Simulation summary

With BEEF-vdW, we obtain for the (001) facet of Ir2In5 (C2/c, No. 15) (slab thickness = 3.8 Å) a DOS within ~0.2 eV of E_F of 0.633 states/eV per atom.
Calculations on the (110) facet of CaYAuAg (F-43m, No. 216) (slab thickness = 5.0 Å) with PET-OMat-S (machine-learned potential) yield a surface energy σ of 0.60 J m⁻².
Calculations on HfNb2Mo (P4/mmm, No. 123) with PET-MAD-S 1.6 (machine-learned potential) yield a C44 of 61.58 GPa, a Hill-averaged Poisson ratio of 0.295, an aggregate compressional wave velocity V_P of 4.558 km/s, a v_t (polycrystal) of 2.459 km/s and a Debye characteristic temperature from elastic data of 309.1 K.
With DD-r²SCANH, we obtain for Nb_Si in CdI2-type SiS2 (x_Nb = 6.25%) (remark: doubtful: the cells may differ in a second way, such as a distortion that only some of them made, so their differences needn't come from the stated change) a calculated maximum bandgap in the neighbourhood of the Fermi energy of 1.294 eV and a calculated gap between the highest occupied and lowest unoccupied levels of 1.294 eV.
Calculations on UMo2O6 (C2/m, No. 12) with PBEsol (remark: doubtful) yield a calculated E_g of 0.00 eV.
With r2SCAN, we obtain for the (110) surface of Pd8In (I4/mmm) (11.8 Å film) an average nearest-neighbour interatomic distance of 2.767 Å, a film thickness (nucleus to nucleus) of 9.864 Å and a minimum nearest-neighbour distance of 2.764 Å.
Calculations on the (010) surface of Sc2Se3 (P21/m) (9.5 Å film) with mBEEF (remark: doubtful: it includes the strain energy of another functional's geometry) yield a surface energy σ of 0.69 J m⁻².
Calculations on the (100) facet of LaMnRuP2 (I-4m2, No. 119) (slab thickness = 4.0 Å) with HSE06 (remark: doubtful) yield a vacuum work function of 3.83 eV.
With optB88-vdW, we obtain for the (010) facet of In2GaP2Sb (Cm, No. 8) (slab thickness = 8.4 Å) an E_vac − E_VBM of 5.10 eV.
With HSE06, we obtain for Va_N^{0} in NbMo3C2N2 (P-6m2, No. 187) (32-atom supercell, elemental reference states) (remark: doubtful: it includes the strain energy of another functional's geometry) a ΔE_f of 3.03 eV.
As measured, bulk Al2O3 (corundum (alpha), R-3c) has an optical gap of 8.8 eV (300 K, optical spectroscopy). With r2SCAN, we obtain for the (100) facet of theta-Al2O3 (slab thickness = 17.2 Å) a calculated minimum direct band gap of 5.474 eV.
Calculations on the (110) surface of RuCuGa2 (P4/mmm) (6.6 Å film) with r2SCAN yield a vacuum work function of 4.73 eV.